According to GGA-PBEsol, Sb at the Zn position (SbZn) in cubic ZnRa₂TeO₆ (space group Fm-3m, No. 225) (1 in every 4 substituted) has a substitution energy of 0.7 eV.

According to r2SCAN+D3(BJ), a monoclinic AgPt₅Mg₆(001) slab (space group P2/m, No. 10) (slab thickness = 6.8 Å) (remark: doubtful) has a density of states within about 0.2 eV of the Fermi level of 0.292 states/eV per atom.

According to HSE, an orthorhombic CaBaSi(100) slab (space group Pnma, No. 62) (slab thickness = 12.7 Å) has an ionization potential of 3.7 eV.

At the GGA-PBEsol level, the (001) surface of V (space group Im-3m) (10.4 Å film) shows a work function of 3.9 eV. As measured, V (bcc, Im-3m) has a work function of 4.3 eV (photoelectric emission).

At the HSE level, rhombohedral BiSrO₃ (space group R-3, No. 148) shows a volume of 16 Å³ per atom. As measured, BiSrO3 (P21/c) has a volume of 15.38 Å³/atom (diffraction).

At the r²SCAN level, the (110) surface of Ti5Ni3 (space group P4/mmm) (6.3 Å film) shows a surface energy of 2.0 J/m².

At the GGA-PBEsol level, monoclinic WTaB₂ (space group Pm, No. 6) shows a volume of 11 Å³ per atom.

According to WC, Bi at the Sb position (BiSb) (next to 3 Cr and 3 Fe) in trigonal Fe₃CrSb₄ (space group P-3m1, No. 164) (1 in every 16 substituted) (remark: doubtful: it includes the strain energy of another functional's geometry) has a substitution energy of 0.5 eV.

At the r²SCAN level, In at the Au position (InAu) in tetragonal AuPt₃ (space group P4/mmm, No. 123) (In doping level: 12.5%) shows a density of states within about 0.4 eV of the Fermi level of 1.145 states/eV per atom.

At the r2SCAN+rVV10 level, Zn substituting for Ni in Y2CoNiO6 (space group R-3) (1 in 4) shows a substitution energy of -0.4 eV.

According to r²SCAN, FePSe (space group P21/c) has a volume of 14 Å³ per atom.

According to HSE, tetragonal Mo₂W₄VTa (space group P-4m2, No. 115) has a density of states within about 0.4 eV of the Fermi level of 0.364 states/eV per atom.

According to GGA-PBEsol, orthorhombic FeNbGe (space group Pnma, No. 62) has a density of states within about 0.4 eV of the Fermi level of 0.835 states/eV per atom.

According to GGA-PBEsol, CuAu-I-type Ga₂AsSb has a volume of 26 Å³ per atom.

At the GGA-PBEsol level, a neutral missing Pb atom (VPb) (site 1 of 5) in triclinic Sn₂Pb₅Se₆Te (space group P1, No. 1) (28-atom supercell, elemental reference states) shows a formation energy of 1.5 eV.

According to GGA-PBEsol, tetragonal Pd₃Pt₄Mn (space group I4/mmm, No. 139) has a net magnetic moment of 0.6 μB per atom.